DFT results

- SnGe3O8 [Pmmm], -1.5% biaxial strain in the (001) plane: DFT (PBE) volume per atom 10.2 Å³/atom
- ordered Cs0.5K0.5Cl [R-3m], pressurized to 2 GPa: DFT-LDA volume per atom 30.3 Å³/atom
- simple cubic silicon: DFT (PBEsol) volume per atom 15.9 Å³/atom; vs experiment: Si (Fd-3m): volume = 20.02 Å³/atom (diffraction)
- VHf2TaO8 [Cmm2]: DFT (PBEsol) volume per atom 11.6 Å³/atom
- ordered PtGe0.5Si0.5 [P21/m]: DFT (PBEsol) volume per atom 15.5 Å³/atom
- PbBeSSe [R3m]: DFT (PBEsol) volume per atom 24.1 Å³/atom
- TiNb2CN2 [I4mm], -1.6% uniaxial strain along [001]: DFT (PBE) volume per atom 10.5 Å³/atom
- BaCdBiF [P4/nmm], [001] axis strained uniaxially by -1%: DFT (PBE) volume per atom 27.5 Å³/atom
- NaAlO2 [Fd-3m]: PET-MAD-S 1.6 (machine-learned potential) volume per atom 15.7 Å³/atom
- GeSi6C [Pm]: GFN1-xTB (tight binding) volume per atom 19.3 Å³/atom
- Pt2BeGa [Fm-3m]: SevenNet-0 (machine-learned potential) volume per atom 13.5 Å³/atom
- Ge2SbAlS5 [P3m1], pressurized to 1 GPa: rev-vdW-DF2 volume per atom 20.1 Å³/atom